Simulation summary

r²SCAN+rVV10 predicts that Bi4Se5 (space group P-3m1, no. 164) has an atomic volume of 30 Å³ per atom. r2SCAN predicts that AuAl5Si4 (space group Cmcm) has an atomic volume of 19 Å³ per atom. r²SCAN+U+rVV10 gives CoWO3(SeO4) (space group Cm) an atomic volume of 14 Å³ per atom. r2SCAN predicts that Fe7OsPt8 (space group I4/mmm) has an atomic volume of 14 Å³ per atom. r2SCAN gives TaCo6Ga (space group Fm-3m, no. 225) an atomic volume of 12 Å³ per atom. r²SCAN+U gives Cu2WTcO6 (space group R-3, no. 148) an atomic volume of 11 Å³ per atom. PBEsol predicts that ScCo5Si2 (space group P4/mmm, no. 123) has an atomic volume of 11 Å³ per atom. r2SCAN predicts that NbVMn6 (space group Pm) has an atomic volume of 15 Å³ per atom. r²SCAN+rVV10 predicts that MoNi2ZnP3 (space group Pm, no. 6) has an atomic volume of 14 Å³ per atom. r2SCAN gives MnGaSi (space group P4/mmm, no. 123) an atomic volume of 14 Å³ per atom. r²SCAN+rVV10 predicts that Fe2Ni2PdAs4 (space group Cm, no. 8) has an atomic volume of 15 Å³ per atom. r2SCAN predicts that SrPd2Ge4 (space group C2/m) has an atomic volume of 20 Å³ per atom. r2SCAN gives Co4Ge5 (space group P-4c2) an atomic volume of 14 Å³ per atom. r²SCAN+rVV10 predicts that Hf6AlP2 (space group I4/mcm, no. 140) has an atomic volume of 18 Å³ per atom. r2SCAN gives PdTl (space group P213) an atomic volume of 20 Å³ per atom. r2SCAN gives Sr6Ge (space group P-3m1, no. 164) an atomic volume of 53 Å³ per atom. rev-vdW-DF2 gives AuPSe4 (space group P-1, no. 2) an atomic volume of 28 Å³ per atom. r2SCAN predicts that TaPtCu (space group Imm2, no. 44) has an atomic volume of 15 Å³ per atom. r2SCAN gives PtTh3H4O4 (space group P4/mmm, no. 123) an atomic volume of 12 Å³ per atom. r²SCAN+rVV10 gives Ti(CO3)2 (space group P21/c) an atomic volume of 11 Å³ per atom. r²SCAN+U gives CoRuO2(BO3) (space group C222_1, no. 20) an atomic volume of 9 Å³ per atom. r²SCAN+rVV10 predicts that MnVSe3F (space group P3m1, no. 156) has an atomic volume of 19 Å³ per atom. PBEsol predicts that LuCoC (space group P4_2/mmc, no. 131) has an atomic volume of 14 Å³ per atom. r2SCAN gives Nb2Cr4C3 (space group P4/nmm, no. 129) an atomic volume of 12 Å³ per atom. r²SCAN+rVV10 predicts that LiScCrAs2 (space group Pnma, no. 62) has an atomic volume of 18 Å³ per atom. PBEsol predicts that In5Si2 (space group Cmcm, no. 63) has an atomic volume of 24 Å³ per atom. r²SCAN+rVV10 predicts that InNbF8 (space group Cmmm, no. 65) has an atomic volume of 13 Å³ per atom. r²SCAN+U gives Ni2MoO6 (space group P6322) an atomic volume of 13 Å³ per atom. r²SCAN+U+rVV10 predicts that CoMo2F12 (space group P-1, no. 2) has an atomic volume of 13 Å³ per atom. r2SCAN predicts that CuV8O20 (space group P-1, no. 2) has an atomic volume of 12 Å³ per atom. r²SCAN+rVV10 predicts that GeTe (space group R-3m, no. 166) (no spin) has an atomic volume of 28 Å³ per atom. In experiments on GeTe (Fm-3m), the volume is 27.16 Å³/atom (diffraction). r2SCAN predicts that BaCo2SnN2 (space group P1, no. 1) has an atomic volume of 18 Å³ per atom.